DFT results

9R Li [R-3m] by r2SCAN → unscreened plasma energy of free electrons 6.75 eV, least unscreened plasma energy over polarisations 6.68 eV, lowest plasmon 7.34 eV, interband onset 0.63 eV, plasmonic quality −ε1/ε2 at 633 nm 7.8, sunlight absorbed by an opaque piece 7 %; vs measured: Li (Im-3m): plasma energy 6.4 eV (by fitting optical data)
AcOsAl4Si2 [No. 123] by r2SCAN → unscreened plasma energy of free electrons 3.67 eV, least unscreened plasma energy over polarisations 2.93 eV, lowest plasmon 15.17 eV, sunlight absorbed by an opaque piece 45 %, daylight through a 10 nm film 23 %, width of hyperbolic range 0.00 eV
AlHf4N2S [No. 187] by r2SCAN → unscreened plasma energy of free electrons 4.18 eV, least unscreened plasma energy over polarisations 2.78 eV, lowest plasmon 19.25 eV, sunlight absorbed by an opaque piece 42 %, daylight through a 10 nm film 24 %, width of hyperbolic range 0.00 eV
SrNi2Sb2 [No. 129] by r2SCAN → unscreened plasma energy of free electrons 4.09 eV, least unscreened plasma energy over polarisations 2.54 eV, lowest plasmon 14.43 eV, plasmonic quality −ε1/ε2 at 633 nm 0.25, sunlight absorbed by an opaque piece 45 %, daylight through a 10 nm film 47 %
La3Mg2Pd4 [No. 12] by r2SCAN → unscreened plasma energy of free electrons 2.94 eV, least unscreened plasma energy over polarisations 2.39 eV, lowest plasmon 9.51 eV, plasmonic quality −ε1/ε2 at 633 nm 0.41, sunlight absorbed by an opaque piece 41 %, daylight through a 10 nm film 40 %
SrAu2Ga2 [No. 139] by r2SCAN → unscreened plasma energy of free electrons 5.91 eV, least unscreened plasma energy over polarisations 5.86 eV, lowest plasmon 11.39 eV, plasmonic quality −ε1/ε2 at 633 nm 0.93, sunlight absorbed by an opaque piece 29 %, daylight through a 10 nm film 30 %
Nb3Pt4Al2 [No. 12] by r2SCAN → unscreened plasma energy of free electrons 4.27 eV, least unscreened plasma energy over polarisations 2.69 eV, plasmonic quality −ε1/ε2 at 633 nm 0.08, sunlight absorbed by an opaque piece 39 %, daylight through a 10 nm film 16 %, mean interband ε2 from 800 to 2500 nm 41
La4Ni2Cu5 [No. 10] by r2SCAN → unscreened plasma energy of free electrons 3.30 eV, least unscreened plasma energy over polarisations 3.03 eV, lowest plasmon 9.71 eV, plasmonic quality −ε1/ε2 at 633 nm 0.26, sunlight absorbed by an opaque piece 39 %, daylight through a 10 nm film 27 %
Ba2AgAl4Si3 [P-4m2] by r2SCAN → unscreened plasma energy of free electrons 3.64 eV, least unscreened plasma energy over polarisations 1.45 eV, lowest plasmon 12.48 eV, sunlight absorbed by an opaque piece 42 %, daylight through a 10 nm film 22 %, width of hyperbolic range 0.00 eV
Sr2RhAg [No. 38] by r2SCAN → unscreened plasma energy of free electrons 1.59 eV, least unscreened plasma energy over polarisations 1.51 eV, lowest plasmon 5.65 eV, plasmonic quality −ε1/ε2 at 633 nm 0.13, sunlight absorbed by an opaque piece 47 %, daylight through a 10 nm film 34 %
Sc2Ru3Ga3 [No. 47] by r2SCAN → unscreened plasma energy of free electrons 3.76 eV, least unscreened plasma energy over polarisations 3.44 eV, lowest plasmon 14.74 eV, sunlight absorbed by an opaque piece 43 %, daylight through a 10 nm film 26 %, width of hyperbolic range 0.00 eV
TiPd4Pt3 [No. 71] by r2SCAN → unscreened plasma energy of free electrons 4.12 eV, least unscreened plasma energy over polarisations 3.11 eV, plasmonic quality −ε1/ε2 at 633 nm 0.48, sunlight absorbed by an opaque piece 30 %, daylight through a 10 nm film 14 %, width of hyperbolic range 0.00 eV